Computed values

Task: estimate the EAM (force field) result for Ni₃Co₃FePt [P4mm, no. 99] (biaxially strained by -1.5% in the (001) plane, cell otherwise fixed).
Answer: strain energy per atom 6.358 meV per atom and mean in-plane normal stress in the tension-positive convention -6.219 GPa

Task: estimate the PBE+D3(BJ) result for CaH2O2 [P-3m1].
Answer: cell length a 3.588 Å, lattice constant c 4.756 Å, crystal density 2.320 g cm⁻³ and avg. NN distance rNN 1.252 Å
In experiments on it, a = 3.593 Å (portlandite, cadmium iodide type) and the density is 2240 kg/m³, or 2.24 g/cm³ (hexagonal, 298 K).

Q: What does HSE06@PBE give for Cd₂SSe [P3m1, no. 156] (biaxially strained by +1% in the (0001) plane, cell otherwise fixed)?
A: The computed smallest direct gap is 1.424 eV.

Task: estimate the r2SCAN result for AlScCu₂O₄ [P3̄m1, no. 164].
Answer: ΔHf -2.37 eV/atom

Q: What does BLYP give for NiWO4 [P2/c] (+1% uniaxial strain along [100]) (remark: not the ground state)?
A: The largest atomic spin magnetic moment is 1.560 μ_B.
Measurements on unstrained NiWO4 (P2/c) find an ordered moment of 2.25 μB (single crystal, for Ni, single-crystal neutron diffraction).

Q: What does r2SCAN give for SnTiS₄ [I4̄, no. 82] (+1.5% [001] uniaxial strain)?
A: The volume is 27.0 A^3/atom.

Q: What does PBEsol give for SnMn [P4/mmm, no. 123] (remark: doubtful: it includes the strain energy of another functional's geometry)?
A: The ΔHf is 0.31 eV/atom.

Q: What does PBEsol give for Cu₂Pt [P3̄m1, no. 164] (remark: doubtful)?
A: The mean Fermi speed is 8.453 10⁵ m/s.

Task: estimate the PET-MAD-S 1.6 (machine-learned potential) result for YGaN₂ [P4/mmm, no. 123].
Answer: lowest Γ-point phonon frequency excluding acoustic modes (imaginary reported as negative) -246.1 cm^-1

Q: What does PBE give for SnGeO4 [Immm]?
A: The volume is 11.2 A^3/atom.

Task: estimate the PBE result for FeSi [C2/m, no. 12].
Answer: crystal density 5.708 g cm⁻³, avg. NN distance rNN 2.348 Å, cell length a 11.21 Å, b 3.768 Å, lattice constant c 4.768 Å and ∠(a, c) of the conventional cell 104.0 deg
As measured, FeSi (P213) has a density of 6.16 g/cm³ (X-ray).

Q: What does r2SCAN+D3(BJ) give for Mo₃WS₆Se₂ [Cm, no. 8] (pressurized to 4 GPa) (remark: doubtful)?
A: The average electron effective mass is 0.52 m_0.

Q: What does PBEsol give for Co3Sn2S2 [R-3m]?
A: The net spin moment is 0.14 Bohr magnetons per atom.
Experiment gives it a saturation moment per atom of 0.1412 μB (single crystal, 50 K, saturation magnetisation from M-H loop).

Task: estimate the LDA result for Fe6CoPt5 [P4/mmm] (on the lattice of Fe6CoNi5) (remark: doubtful).
Answer: net spin moment 0.29 Bohr magnetons per atom

Task: estimate the PET-OMat-S (machine-learned potential) result for Ta2NbC3 [C2/m] (remark: without LO-TO splitting).
Answer: highest-frequency Γ mode without LO–TO splitting 654 cm^-1

Task: estimate the revPBE result for AlInO₃ [Pm3̄m, no. 221] (pressurized to 8 GPa).
Answer: volume 10.0 A^3/atom

Q: What does PET-OMAD-S (machine-learned potential) give for R8 Ge [R3̄, no. 148]?
A: The modulus of rigidity (Hill average) is 36.78 GPa, the VRH-averaged elastic modulus E is 91.20 GPa, the C11 is 111.3 GPa, the C12 is 38.99 GPa, the C13 is 33.79 GPa and the C33 is 92.91 GPa.
In the lab, Ge (Fd-3m) shows a Young's modulus of 131.6 GPa (isotropic aggregate from single-crystal data). In the lab, Ge (diamond cubic, Fd-3m) shows a shear modulus of 52 GPa (300 K, square root of c44(c11-c12)/2 from single-crystal constants).

Q: What does PBE give for BeCd₂S₂Se [P3m1, no. 156] (remark: without LO-TO splitting)?
A: The highest-frequency Γ mode without LO–TO splitting is 528 cm^-1.

Q: What does PBE+U give for RbGdMo2O8 [C2/c]?
A: The largest atomic spin magnetic moment is 6.840 μ_B.

Task: estimate the r2SCAN result for Hg₂STe [P4̄m2, no. 115] (biaxially strained by +1% in the (001) plane, cell otherwise fixed).
Answer: avg. NN distance rNN 2.682 Å, shortest bond length from S to its first coordination sphere 2.634 Å and distance from S to its farthest first-shell neighbor 2.634 Å

Q: What does HSE06@PBE give for ZnCdSe₂ [P3m1, no. 156]?
A: The computed energy gap is 1.60 eV.
When ZnCdSe2 (alloy, F-43m) is measured, the band gap is 2.1 eV (experimental value quoted from Adachi's 2009 compilation).

Q: What does PET-OMat-S (machine-learned potential) give for Al₈Ru₄Y [I4/mmm, no. 139]?
A: The bulk modulus K is 135 GPa.

Task: estimate the MS2 result for Cu2Ga2HfSnO8 [Imm2] (on the lattice of Cu2In2HfSnO8).
Answer: computed energy gap 0.00 eV

Q: What does MACE-MPA-0 (machine-learned potential) give for MnMo₂B₂ [P4/mbm, no. 127] (remark: not the ground state)?
A: The volume is 10.5 A^3/atom.

Q: What does MACE-MPA-0 (machine-learned potential) give for CrW₂ [P3̄m1, no. 164]?
A: The ΔHf is 0.43 eV/atom.

Task: estimate the PBE result for TaW3Se6Te2 [Pm] (remark: doubtful).
Answer: density of states within about 0.4 eV of the Fermi energy 0.275 states/eV per atom

Q: What does PBE give for Ni₂Pd₂GeSi₃ [Pm, no. 6] (+1.5% axial strain along [001] at fixed cross-section)?
A: The computed energy gap is 0.00 eV.

Q: What does PBE give for Ge3N4 [I-43d] (+1.5% biaxial strain in the (111) plane, other dimensions held)?
A: The computed smallest direct gap is 1.607 eV.

Task: estimate the PBEsol result for EuCdZnP2 [P3m1] (+3% biaxial strain in the (11-20) plane, other dimensions held) (remark: doubtful).
Answer: density of states within about 0.2 eV of the Fermi energy 0.350 states/eV per atom and spin polarization near EF 85.21 %

Task: estimate the optB88-vdW result for AlCu₂Ni [P2/m, no. 10].
Answer: ΔHf -0.25 eV/atom

Q: What does PBE give for Zr₂SrBaO₆ [Amm2, no. 38] ((100) biaxial strain, ε = +0.8%)?
A: The cell length a is 8.370 Å, the b is 5.993 Å, the lattice constant c is 6.005 Å, the crystal density is 5.550 g cm⁻³, the avg. NN distance rNN is 2.230 Å and the shortest bond length from O to its first coordination sphere is 2.071 Å.

Task: estimate the LDA result for BN [P6̄m2, no. 187] (+0.5% [112̄0] uniaxial strain).
Answer: strain energy per atom 0.580 meV per atom and uniaxial stress (+ tensile, − compressive) 4.410 GPa